DFT results

Formula & Space group & System & Theory & Remark & Result & experiment \\
\hline
Mn$_{5}$HgSe$_{2}$Te$_{4}$ & P3m1, No. 156 & - & PBEsol & - & ΔE$_{f}$ 0.0 eV atom⁻¹ & - \\
ZnFeSSe & Cm, No. 8 & +1.6% equibiaxial strain in (001) & vdW-DF-cx & - & maximum site-projected spin moment 3.226 μB & - \\
B2 MgAg & Pm-3m & -1.5% biaxial strain in the (111) plane & SevenNet-0 (machine-learned potential) & without LO-TO splitting & highest optical phonon frequency at Γ 187 cm^-1 & - \\
ScNaF4 & R-3m & +2.4% uniaxial strain along [0001] & GLLB-SC & doubtful & effective mass of electrons 9.27 m_0 & - \\
In$_{5}$AuS$_{8}$ & F$\bar{4}$3m, No. 216 & - & PBE & - & wavenumber of the lowest-lying optical phonon at the Brillouin zone centre (negative if imaginary) 38.73 cm^-1 & - \\
lithium bismuthate (LiBiO$_{3}$) & R$\bar{3}$c, No. 167 & 5 GPa & r2SCAN & - & volume change -3.671 % & - \\
lithium nitride (Li$_{3}$N) & P6/mmm, No. 191 & +0.5% equibiaxial strain in (0001) & PBEsol & - & calculated direct band gap 1.281 eV & - \\
Ta2NbN3 & P-6m2 & - & r2SCAN & - & density of states N(E) averaged over approximately E$_{F}$ ± 0.4 eV 0.251 states/eV per atom & - \\
GaMg$_{6}$LiO$_{8}$ & P4/mmm, No. 123 & - & PBE & - & effective mass of electrons 0.43 m_0 & - \\
TaBiPb$_{2}$O$_{6}$ & Amm2, No. 38 & - & r2SCAN & - & V/N 17 Å3/atom & - \\
sodium indate (NaInO$_{2}$) & R$\bar{3}$m, No. 166 & - & GLLB-SC & - & calculated direct band gap 4.279 eV & band gap = 3.9 eV (rhombohedral delafossite, powder, diffuse reflectance spectroscopy) \\
AgZrS2 & R3m & - & PET-OMat-S (machine-learned potential) & - & ΔE$_{f}$ -1.0 eV atom⁻¹ & - \\
Bi2Te2S & - & sheet, +4% biaxial strain in its plane & PBE0@PBE & - & E$_{vac}$ − E$_{VBM}$ 6.4 eV & - \\
Mo$_{2}$NbNi & Fm$\bar{3}$m, No. 225 & - & PBEsol & doubtful & mean Fermi velocity ⟨v$_{F}$⟩ 2.128 10⁵ m/s & - \\
ordered Ga$_{0.75}$Al$_{0.25}$N & Amm2, No. 38 & ε_[010] = +2%, uniaxial & WC & - & calculated bandgap 2.1 eV & Ga0.75Al0.25N (alloy, P63mc): band gap = 3.95 eV (film, 106 nm, 300 K, spectroscopic ellipsometry) \\
HfSi$_{2}$N$_{4}$ & Cc, No. 9 & -3.6% strain along the [100] axis, no transverse cell relaxation & PBE & - & m$_{h}$* (harmonic average over directions) 1.877 m_0; E(ε) − E(0) 14.87 meV per atom; longitudinal stress in uniaxial tension (+) or compression (−) -12.41 GPa & - \\
eta-Cu2In & P63/mmc & on the lattice of Ni2In & LDA & - & density of states N(E) averaged over approximately E$_{F}$ ± 0.2 eV 0.182 states/eV per atom & - \\
ZrHfPb$_{2}$O$_{6}$ & Fm$\bar{3}$m, No. 225 & - & r2SCAN & doubtful & m$_{h}$* (harmonic average over directions) 0.767 m_0 & - \\
Ti$_{2}$ZrPb$_{3}$O$_{9}$ & Pmm2, No. 25 & (001)-plane biaxial strain: +1.6%, cell clamped out of plane & PET-OMat-S (machine-learned potential) & - & E(ε) − E(0) 5.685 meV per atom; direction-averaged in-plane stress σ$_{ip}$ (positive for tension) 3.834 GPa & - \\
SnMn$_{3}$N & R$\bar{3}$m, No. 166 & +0.8% equibiaxial strain in (0001) & r2SCAN & - & magnetic moment 0.0 μ_B/atom & unstrained SnMn3N (perovskite, Pm-3m): saturation moment per atom = 0.396 μB (ferromagnetic, per Mn atom) \\
Ga$_{3}$P$_{2}$As & P3m1, No. 156 & applied [11$\bar{2}$0]–[0001] shear of +1.5% & GLLB-SC & doubtful & effective mass of electrons 0.20 m_0 & - \\
m-zirconia & - & +1.5% equibiaxial strain in (001) & AM05 & - & effective mass of electrons 1.61 m_0 & - \\
NiCoFe & Imm2, No. 44 & ε_[100] = -1%, uniaxial & MEAM (force field) & - & V/N 11 Å3/atom & - \\
CoLi$_{2}$F$_{5}$ & C2/c, No. 15 & - & r2SCAN & - & magnetic moment 0.0 μ_B/atom & - \\
TiPtTe4 & P2/m & at 6 GPa & WC & - & magnetic moment 0.0 μ_B/atom & - \\
SnTiS$_{4}$ & P3m1, No. 156 & - & PBE+D3(BJ) & - & V/N 21 Å3/atom & - \\
Cu$_{3}$AgCo & Imm2, No. 44 & ε_[010] = -0.5%, uniaxial & PBE & - & magnetic moment 0.3 μ_B/atom & - \\
Li$_{5}$F$_{3}$Cl$_{2}$ & R$\bar{3}$m, No. 166 & 1.5 GPa & rev-vdW-DF2 & - & m$_{h}$* (harmonic average over directions) 0.845 m_0 & - \\
cubic calcium fluoride & - & +1.2% equibiaxial strain in (001) & PBEsol & - & theoretical density 3.204 g/cm^3; mean nearest-neighbour (NN) spacing 2.360 Å; minimum distance from Ca to its nearest neighbors 2.360 Å; longest Ca–neighbour distance in the first coordination sphere 2.360 Å; ε$_{⊥}$ (normal to the (001) plane) -0.653 % & unstrained CaF2 (CaF2 type, Fm-3m): density = 3.18 g/cm³ \\
CaMnF4 & I4/mcm & -2.4% biaxial strain in the (001) plane & PBEsol+U & - & magnetic moment 0.8 μ_B/atom & - \\
MgGePSb & R3m, No. 160 & - & r2SCAN & - & density of states N(E) averaged over approximately E$_{F}$ ± 0.2 eV 0.538 states/eV per atom & - \\
Nb$_{5}$TiN$_{6}$ & Cmmm, No. 65 & - & PBE & - & ΔE$_{f}$ -1.1 eV atom⁻¹ & - \\